Simulation summary

| formula | space group | method | average volume per atom [Å^3/atom] | lab value |
|---|---|---|---|---|
| ZnBe2Pt2S5 | Imm2 | HSEsol | 17 | - |
| WMoF6 | R-3 | r2SCAN+U | 14 | - |
| LiCuO2 | P21/c | HSEsol | 9 | - |
| orthorhombic LiYZrO4 | Cmc21, no. 36 | r²SCAN | 12 | - |
| monoclinic MgNi2(BO3)2 | P2/m, no. 10 | r2SCAN+U | 9 | - |
| monoclinic caesium tin chloride | P21/c, no. 14 | r2SCAN+rVV10 | 33 | volume 34.30 Å³/atom (diffraction) |
| orthorhombic La2Pt5Si3 | Ibam, no. 72 | r²SCAN | 19 | - |
| tetragonal LiMnVO4 | I-4, no. 82 | r2SCAN+U | 14 | LiMnVO4 (Cmcm): volume 11.45 Å³/atom (297 K, diffraction) |